Compound	Space group	System	Theory	Remark	Result	measured
antifluorite dirubidium sulfide	Fm-3m	-	DFT-PBE	-	effective mass of electrons 0.34 mₑ	-
w-BN	P63mc	-1.2% biaxial strain in the (10-10) plane	non-SCC DFTB (tight binding)	-	cell volume per atom 6.2 Å3/atom	unstrained BN (F-43m): volume = 5.91 Å³/atom (diffraction)
zinc monoxide	-	+0.75% biaxial strain in the (0001) plane	DFT (LDA)	-	cell volume per atom 11.4 Å3/atom	unstrained ZnO (P63mc): volume = 11.90 Å³/atom (298 K, diffraction)
cubic sodium monosulfide	-	-	DFT-PBEsol	-	polycrystalline P-wave velocity 5.397 km s⁻¹; isotropic aggregate V$_{S}$ 3.144 km s⁻¹; θ$_{D}$ from elastic constants 365.8 K	-
CaCd$_{2}$As$_{2}$	P-3m1	on the lattice of CaZn2As2	DFT-r2SCAN	-	effective mass of electrons 0.12 mₑ	-
InAl$_{2}$N$_{3}$	P3m1	-	DFT-PBEsol	-	computed band gap 1.14 eV	-
zinc silicon nitride	R3m	-	r2SCAN+D4	-	directional harmonic mean hole mass ⟨1/m$_{h}$*⟩⁻¹ 0.690 mₑ	-
rock-salt SrS	Fm-3m	-1% uniaxial strain along [001]	DFT-PBE	-	cell volume per atom 27.9 Å3/atom	unstrained SrS (Fm-3m): volume = 27.26 Å³/atom (diffraction)
fcc niobium dihydride	-	-	DFT-PBEsol	-	a-axis length 4.515 angstrom; D$_{calc}$ 6.850 g/cm3; average nearest-neighbor distance ⟨d$_{NN}$⟩ 1.955 angstrom; average distance between Nb and its 8 nearest neighbours 1.955 angstrom	a = 4.56 Å (fluorite)
YGa$_{2}$	P6/mmm	-	MS2	-	cell volume per atom 20.4 Å3/atom	volume = 21.05 Å³/atom (diffraction)
D022 titanium trialuminide	I4/mmm	-	DFT-PBEsol	without LO-TO splitting	highest optical phonon frequency at Γ 349 cm⁻¹	-
lanthanum oxide chloride	P4/nmm	-	GW (G₀W₀@PBEsol)	-	computed lowest direct band-gap energy E$_{dir}$ 6.668 eV	-